chalcopyrite ZnSiP₂ in I4̄2d, tetragonal; TASK; calculated widest gap near the Fermi level: 1.995 eV; calculated gap between filled and empty levels: 1.995 eV [lab value: band gap 2.07 eV (experimental pseudodirect gap quoted from Landolt-Börnstein)]
TaSi3C4 in Amm2; MS-B86bl; density of states within about 0.4 eV of the Fermi level: 0.259 states/eV per atom